Computed values

With r2SCAN meta-GGA, we obtain for CuCd3 (space group No. 221) a volume of 18.3 Å³ per atom.
With PW91, we obtain for HgBeS2 (space group No. 187) (remark: doubtful: so small a gap may close between the k-points) a theoretical band gap of 0.03 eV.
Calculations on Hf4Ti4Si5 (space group No. 65) (+1.5% biaxial strain in the (001) plane) with DFT (PBE) yield a volume of 18.7 Å³ per atom.
With DFT (PBE), we obtain for YCoAl4 (space group No. 63) a formation energy of -0.51 eV per atom.
Calculations on orthorhombic potassium thioantimonate (-1% biaxial strain in the (001) plane) with DFT (PBE) yield a mean electron effective mass of 0.58 electron masses.
Calculations on SrTl (space group No. 221) (-1.2% biaxial strain in the (001) plane) with DFT (PBEsol) yield a volume of 32.1 Å³ per atom. When unstrained SrTl (Pm-3m) is measured, the volume is 32.58 Å³/atom (diffraction).
With GFN1-xTB (tight binding), we obtain for ordered Ga0.5Al0.5P (space group No. 115) (+1.6% uniaxial strain along [100]) a volume of 22.1 Å³ per atom.
With MACE-MPA-0+D3(BJ) (machine-learned potential), we obtain for stishovite (silica) (space group No. 136) (at 8 GPa) a bulk modulus of 332 GPa. In experiments on SiO2 (P42/mnm) at ambient pressure, the bulk modulus is 316.1 GPa (single crystal, Hill average of measured single-crystal constants).
Calculations on FeNiB2 (space group No. 119) with DFT (PBEsol) (remark: doubtful: it includes the strain energy of another functional's geometry) yield a formation energy of -0.37 eV per atom.
Calculations on Ba3B2As4 (space group No. 19) (at 6 GPa) with HSE06@PBE yield a theoretical smallest direct gap of 1.216 eV.
Calculations on lithium orthotellurate (Li6TeO6) (space group No. 148) (+1.2% biaxial strain in the (0001) plane) with HSE06@PBE yield a theoretical smallest direct gap of 5.070 eV.
With PET-OMat-S+D3(BJ) (machine-learned potential), we obtain for o-lithium manganese(III) oxide (+0.5% biaxial strain in the (010) plane) a volume of 9.4 Å³ per atom. In the lab, unstrained LiMnO2 (Pmmn) shows a volume of 9.26 Å³/atom (diffraction).
Calculations on ZrTi2PdSi4 (space group Pmmm) with DFT (PBEsol) yield a density of 5.663 g/cm³, a mean distance to the nearest neighbour of 2.613 Å, a lattice constant a of 3.789 Å, a lattice constant b of 4.252 Å, a lattice constant c of 7.384 Å and a mean distance from the Pd site to its 6 nearest neighbours of 2.640 Å.
Calculations on wurtzite boron nitride with CHGNet 0.3.0 (machine-learned potential) yield a volume of 6.0 Å³ per atom. When BN (F-43m) is measured, the volume is 5.91 Å³/atom (diffraction).
With DFT (PBE), we obtain for Nb2CN (space group R-3m) (+1.6% uniaxial strain along [0001]) a lattice constant a of 3.142 Å, a lattice constant c of 15.75 Å, a density of 7.838 g/cm³, a mean distance to the nearest neighbour of 2.210 Å, a shortest distance from Nb to its first shell of neighbours of 2.181 Å and a longest distance from Nb to its first shell of neighbours of 2.300 Å.
With PET-MAD-S 1.6 (machine-learned potential), we obtain for sodium chloride (NaCl) a volume of 22.0 Å³ per atom. In the lab, NaCl (Fm-3m) shows a volume of 22.43 Å³/atom (298 K, diffraction).
Calculations on Cu3Sn (space group No. 187) with DFT (PBEsol) yield a formation energy of 0.29 eV per atom. In the lab, Cu3Sn (ε) shows a formation enthalpy of -30 kJ/mol.
Calculations on an ultrathin sheet of InSbS3 with DFT (PBE) (remark: doubtful) yield an electron affinity of 4.83 eV.
Calculations on Li6O2ClBr (space group P4/mmm) (+1% biaxial strain in the (001) plane) with DFT-LDA yield a lowest optical phonon at the zone centre (negative if imaginary) of 113.8 cm⁻¹.
With optB88-vdW, we obtain for ordered In0.5Ga0.5Se0.5Te0.5 (space group No. 187) (at 1 GPa) a volume of 30.4 Å³ per atom.
With r2SCAN meta-GGA, we obtain for ordered WSe1.5S0.5 (space group No. 8) (remark: doubtful: it includes the strain energy of another functional's geometry) a formation energy of -0.68 eV per atom.
Calculations on Ga2InAlP4 (space group P3m1) with DFT-LDA yield a formation energy of -0.37 eV per atom.
With r2SCAN meta-GGA, we obtain for In3Te2S (space group No. 139) (at 6 GPa) a density of states within about 0.2 eV of the Fermi level of 0.373 states/eV per atom.
Calculations on Ba2ZrTaO6 (space group No. 123) with MACE-MPA-0 (machine-learned potential) yield a volume of 14.8 Å³ per atom.
With r2SCAN meta-GGA, we obtain for Pt2Cu3Al5 (space group P4/mmm) (+1.5% biaxial strain in the (001) plane) a volume of 13.8 Å³ per atom.
With revPBE, we obtain for ordered Si0.5Ge0.5 (space group No. 156) a formation energy of 0.04 eV per atom.
With DFT (PBE), we obtain for NbW3O8 (space group No. 8) (on the lattice of NbV3O8) a theoretical band gap of 0.00 eV.
Calculations on KGe3P3 (space group Pmc21) with DFT (PBE) yield a volume of 26.5 Å³ per atom.
With PET-OMat-S (machine-learned potential), we obtain for CaIn2Si2 (space group No. 99) a bulk modulus of 42 GPa.
With PET-MAD-S 1.6 (machine-learned potential), we obtain for Au3CuSn4 (space group No. 10) a volume of 21.9 Å³ per atom.
With DFT (PBEsol), we obtain for YScInN3 (space group No. 156) (-0.8% biaxial strain in the (10-10) plane) (remark: without LO-TO splitting) a highest zone-center phonon frequency of 594 cm⁻¹.
With AM05, we obtain for 2H-SiC (space group P63mc) (started as wurtzite) a formation energy of -0.26 eV per atom. Experiment gives SiC (3C, F-43m) a formation enthalpy of -62.7 kJ/mol, or -0.325 eV/atom (298 K).